BaPb2V6O18 (space group C2), +4.5% shear strain between [001] and [010] by HSE06 → mean distance to the nearest neighbour 1.766 Å, shortest distance from O to its first shell of neighbours 1.619 Å, longest distance from O to its first shell of neighbours 1.809 Å
MgB2SeS3 (space group Cm, No. 8), +2.25% (100) biaxial strain, out-of-plane dimension fixed by PET-OMat-S+D3(BJ) (machine-learned potential) → lowest optical phonon at the zone centre (negative if imaginary) 96.36 cm⁻¹
Ruddlesden-Popper Sr2TiO4, ε_biax = +1.5% in the (110) plane by r2SCAN → calculated band gap 2.42 eV [experiment: unstrained Sr2TiO4 (I4/mmm): band gap = 3.5 eV (powder, UV-Vis against BaSO4)]
CaMg7Se8 (space group F-43m, No. 216) by PBEsol → mean electron mass 0.19 electron masses